| Crystal | Symmetry | System | Theory | Remark | Result | observed |
|---|---|---|---|---|---|---|
| rhombohedral ordered Ge<sub>0.25</sub>Si<sub>0.75</sub> | R-3m | - | BLYP | - | computed minimum vertical band gap 0.897 eV | - |
| PtAgCu2 | C2/m | - | LAK | - | density of states within about 0.2 eV of the Fermi energy 0.325 states/eV per atom; avg. Fermi velocity v<sub>F</sub> 7.912 10⁵ m/s | - |
| tetragonal cobalt niobium fluoride (CoNbF<sub>6</sub>) | P4<sub>2</sub>/mcm | - | PBE+U | - | volume per atom 13 A^3/atom | - |
| ruthenium nickel chloride (RuNiCl<sub>6</sub>) | - | 2D sheet, -1% biaxial strain in its plane | RPBE | - | IP 6.1 eV | - |
| ScSr2TaO6 | Pmm2 | +1.5% uniaxial strain along [100] | HSE06 | - | computed band-gap energy 2.7 eV | - |
| trigonal hafnium titanium vanadium nitride (HfTiVN<sub>3</sub>) | P-3m1 | - | PET-OMAD-S (machine-learned potential) | - | single-crystal elastic constant C44 174.7 GPa; Poisson's ratio (Hill) 0.276; longitudinal wave speed c<sub>L</sub> in a polycrystal 7.135 km s⁻¹; v<sub>t</sub> (polycrystal) 3.968 km s⁻¹; Debye temperature from elastic wave velocities 616.9 K | - |
| trigonal Cd<sub>3</sub>Se<sub>2</sub>Te | P3m1 | +1% biaxial strain in the (0001) plane | bond-order (force field) | without LO-TO splitting | highest phonon wavenumber at q = 0 (without LO–TO splitting) 216 cm^-1 | - |
| tin tungsten chromium sulfide (Sn<sub>2</sub>WCrS<sub>8</sub>) | - | 2D sheet | r2SCAN | doubtful: the average over energy may be far from the value at the Fermi level itself, and can even change the other way | density of states within about 0.2 eV of the Fermi energy 0.368 states/eV per atom | - |
| K4Sb2O5 | Amm2 | -2.4% uniaxial strain along [001] | PBE | - | longest K–neighbour distance in the first coordination sphere 2.930 angstrom; mean transverse strain ε<sub>trans</sub> 0.450 % | - |
| Zr3TiN4 | Pmmm | -0.8% biaxial strain in the (010) plane | LDA | - | computed band-gap energy 0.0 eV | - |
| alpha-silicon nitride | - | -0.8% uniaxial strain along [0001] | PBEsol | - | volume per atom 10 A^3/atom | unstrained Si3N4 (P31c): volume = 10.49 Å³/atom (diffraction) |
| Sb2PI | R-3m | at 4.5 GPa | revPBE+D3(BJ) | - | computed band-gap energy 0.0 eV | - |
| cubic gallium cobalt oxide (GaCoO<sub>3</sub>) | Pm-3m | - | PBEsol | - | volume per atom 10 A^3/atom | - |
| orthorhombic rhodium iridium oxide (RhIr<sub>3</sub>O<sub>8</sub>) | Cmmm | - | vdW-DF | - | lowest optical phonon frequency at Γ (imaginary shown as negative) 153.3 cm^-1 | - |
| hexagonal silica | P6<sub>2</sub>22 | +1% biaxial strain in the (10-10) plane | MACE-MPA-0 (machine-learned potential) | - | volume per atom 14 A^3/atom | unstrained SiO2 (P6222): volume = 13.23 Å³/atom (diffraction) |
| SSeTe2Zn4 | P3m1 | - | PBE | - | formation energy from the elements -0.6 eV per atom | - |
| orthorhombic titanium vanadium oxide (TiVO<sub>4</sub>) | Cmmm | +1.2% biaxial strain in the (100) plane | PBEsol | - | volume per atom 10 A^3/atom | - |
| In2Cu | P-3m1 | - | PBE | - | density of states within about 0.2 eV of the Fermi energy 0.354 states/eV per atom; avg. Fermi velocity v<sub>F</sub> 10.96 10⁵ m/s; ħω_p (directional average) 8.120 eV; bare in-plane plasma frequency ω<sub>p</sub>,ab 8.658 eV; ħω_p,c 6.918 eV; ⟨ρλ⟩ (orientational average) 9.428 10⁻¹⁶ Ω m² | - |
| AgBr | F-43m | +1.5% biaxial strain in the (001) plane | GW (G₀W₀@PBE) | - | computed minimum vertical band gap 2.381 eV | unstrained AgBr (phase not stated): smallest direct gap = 4.44 eV (4.2 K, exciton peak plus binding energy, optical absorption) |
| rhombohedral Na<sub>2</sub>Nb<sub>2</sub>O<sub>3</sub>S<sub>3</sub> | R3 | - | PBE | - | computed minimum vertical band gap 1.339 eV | - |
| beta-tungsten monoboride | - | at 10 GPa | r2SCAN | - | unit-cell parameter a 3.137 angstrom; unit-cell parameter b 8.396 angstrom; unit-cell parameter c 3.069 angstrom; theoretical density 15.99 g/cm³; mean NN distance 2.076 angstrom; shortest bond length from B to its first coordination sphere 1.847 angstrom | WB (Cmcm): a = 3.135, b = 8.454, c = 3.066 Å (on the paper's own axes); WB (β, Cmcm) at ambient pressure: density = 16 g/cm³ |
| FeCoB2 | P21/m | +4.5% uniaxial strain along [001], other dimensions held | PBEsol | - | computed band-gap energy 0.0 eV | - |
| rock-salt scandium nitride | Fm-3m | -1.5% biaxial strain in the (001) plane | PBE | - | E<sub>strain</sub> 7.943 meV atom⁻¹; average in-plane normal stress (+ tensile, − compressive) -7.304 GPa | - |
| hexagonal scandium aluminum carbide (ScAl<sub>3</sub>C<sub>3</sub>) | P6<sub>3</sub>/mmc | -0.5% uniaxial strain along [0001] | CHGNet 0.3.0 (machine-learned potential) | - | volume per atom 12 A^3/atom | unstrained ScAl3C3 (P63/mmc): volume = 11.68 Å³/atom (diffraction) |
| rhombohedral ordered ZnS<sub>0.8</sub>Te<sub>0.2</sub> | R3m | - | PET-MAD-S 1.6 (machine-learned potential) | - | single-crystal elastic constant C44 28.28 GPa; Poisson's ratio (Hill) 0.295; longitudinal wave speed c<sub>L</sub> in a polycrystal 4.914 km s⁻¹; v<sub>t</sub> (polycrystal) 2.648 km s⁻¹; Debye temperature from elastic wave velocities 317.7 K | - |
| orthorhombic Mn-Co-Ni compound Mn<sub>2</sub>CoNi | Pmmm | - | PBE | - | net magnetic moment μ 0.0 μB per atom | - |
| germanium selenide | - | 2D sheet, +1.5% uniaxial strain along a shortest lattice vector | r2SCAN | - | EA 3.4 eV | - |
| trigonal yttrium scandium indium nitride (Y<sub>3</sub>Sc<sub>2</sub>InN<sub>6</sub>) | P3m1 | - | WC | - | orientationally averaged effective hole mass (harmonic average) 0.428 m₀ | - |
| rhombohedral cesium lanthanum chloride (CsLaCl<sub>4</sub>) | R-3m | at 1.5 GPa | PBEsol | - | volumetric strain -5.355 % | - |
| monoclinic platinum palladium cobalt silicide (PtPdCo<sub>2</sub>Si<sub>4</sub>) | Pm | -1% uniaxial strain along [010] | PBE | - | computed band-gap energy 0.0 eV | - |
| cubic tantalum | Im-3m | - | PBEsol | - | unit-cell parameter a 3.281 angstrom; theoretical density 17.02 g/cm³; mean NN distance 2.841 angstrom; closest interatomic contact involving tantalum 2.841 angstrom | a = 3.3 Å (cubic), density = 16.69 g/cm³ (given as specific gravity) |
| rhombohedral AgSbTi<sub>2</sub>O<sub>6</sub> | R3 | - | MACE-MPA-0 (machine-learned potential) | - | formation energy from the elements -2.3 eV per atom | - |